Computed values

calcium titanosilicate (CaTiSiO5) in C2/c, no. 15 / RPBE / C33: 225 GPa / C44: 54.8 GPa / C66: 69.7 GPa
wurtzite ZnO in P63mc / vdW-DF2 / C33: 193 GPa / C44: 37.7 GPa / C66: 42.1 GPa [lab value: C33 = 213.8 GPa (wurtzite), C44 = 42.5 GPa (hexagonal, single crystal, 293 K), C66 = 40 GPa (single crystal, Brillouin scattering)]
mercuric potassium cyanide (K2Hg(CN)4) in Fd-3m, no. 227 / AM05 / C33: 19.7 GPa / C44: 3.4 GPa / C66: 3.4 GPa
clinopyroxene LiCrGe2O6 in P21/c, no. 14 / vdW-DF3-opt2 / C33: 166 GPa / C44: 56.6 GPa / C66: 64.1 GPa